First-principles data

We ran HSE06 on fergusonite praseodymium niobate (remark: 4f levels left out) and found that its calculated band gap is 5.3 eV.

When Ba4Ti2O7(O2) in P4/nmm, No. 129 is calculated with HSE06, the calculated band gap is 3.4 eV.

We ran HSE06 on HgNiF6 in R-3 and found that its calculated band gap is 3.4 eV.

When chalcopyrite CdSiSb2 is calculated with HSE06, the calculated band gap is 0.9 eV.

We ran r2SCAN on Zr7WN8 in Fm-3m, No. 225 and found that its calculated band gap is 0.0 eV.

When Y2MgCd3As2Se4 in Cm, No. 8 is calculated with r²SCAN+rVV10, the calculated band gap is 1.7 eV.

When Cu2MnGeSe4 in Pmn21 is calculated with HSE06, the calculated band gap is 1.3 eV. In experiments on it, the band gap is 1.48 eV.

We ran DD-r²SCANH with spin-orbit coupling on Pb2TiGeO6 in Fm-3m, No. 225 and found that its calculated band gap is 3.6 eV.

When Y8HfN11 in Cmm2, No. 35 is calculated with r2SCAN, the calculated band gap is 0.0 eV.

We ran r2SCAN on Ba2La5As4S3 in I4/mmm, No. 139 and found that its calculated band gap is 0.0 eV.

We ran HSE06 on Ag20Ge10OS20 in P-1 and found that its calculated band gap is 1.4 eV.

When Li2Sn2TeSe2 in R-3m, No. 166 is calculated with r²SCAN+rVV10, the calculated band gap is 0.9 eV.